formula	space group	system	lab value	functional	remark	result
tetragonal ordered Fe2CoSi0.5Ge0.5	P-4m2	+6.75% shear deformation between [001] and [100]	-	PBEsol+DMFT	-	maximum dynamically screened moment of a d shell in the paramagnetic state 2.481 μ_B; largest instantaneous d-shell magnetic moment 2.701 μ_B
tetragonal TaNb6	I4/mmm	-	-	GFN1-xTB (tight binding)	-	K0 110 GPa
monoclinic ordered Y2Ga0.5Sc0.5N3	C2/m	-	-	GW (G0W0@r2SCAN)	-	theoretical bandgap energy 1.39 eV
orthorhombic ordered InP0.25As0.25Sb0.5	Amm2	at 1 gigapascals	-	B3PW91	doubtful: the run may have ended in a false, metastable or unconverged electronic or spin state	theoretical bandgap energy 0.30 eV
elemental bismuth-I	-	-1.5% [11-20] uniaxial strain	-	MGGAC	doubtful: the k-mesh, or the interpolation on it, may be too coarse	mean density of states in a window of roughly ±0.2 eV centred on EF 0.059 states/eV per atom
chalcopyrite ZnSnP2	I-42d	+1% biaxial strain in the (001) plane	-	r2SCAN	-	atomic volume 22.8 Å³/atom
Mg2MnIBr5	Cm	spins alternating (010) planes	-	HSE06	-	theoretical bandgap energy 4.55 eV
cubic LaIrSi	P213	at 0.5 gigapascals	LaIrSi (P213) at ambient pressure: band gap = 0 eV (a metal, no gap)	PBEsol	-	theoretical bandgap energy 0.00 eV
orthorhombic V15Fe	Cmmm	at 8 gigapascals	-	r2SCAN	-	maximum distance from V to its first-shell neighbors 2.971 angstrom; dilatation ΔV/V -3.637 %
monoclinic Al2TeS4	C2/m	-	-	HSE06+D3	-	K0 15 GPa
trigonal NiAgAu2In2	P3m1	-	-	PBEsol	-	mean density of states in a window of roughly ±0.2 eV centred on EF 0.294 states/eV per atom; Hill shear modulus 14.03 GPa; isotropic Young's modulus in the Voigt–Reuss–Hill (VRH) scheme 40.47 GPa; elastic modulus C11 154.6 GPa; elastic modulus C12 136.7 GPa; elastic modulus C13 87.03 GPa
rhombohedral ordered In0.8Al0.2As0.2Sb0.8	R3m	-	-	r2SCAN+SOC	doubtful: it includes the strain energy of another functional's geometry	ΔHf -0.24 eV atom⁻¹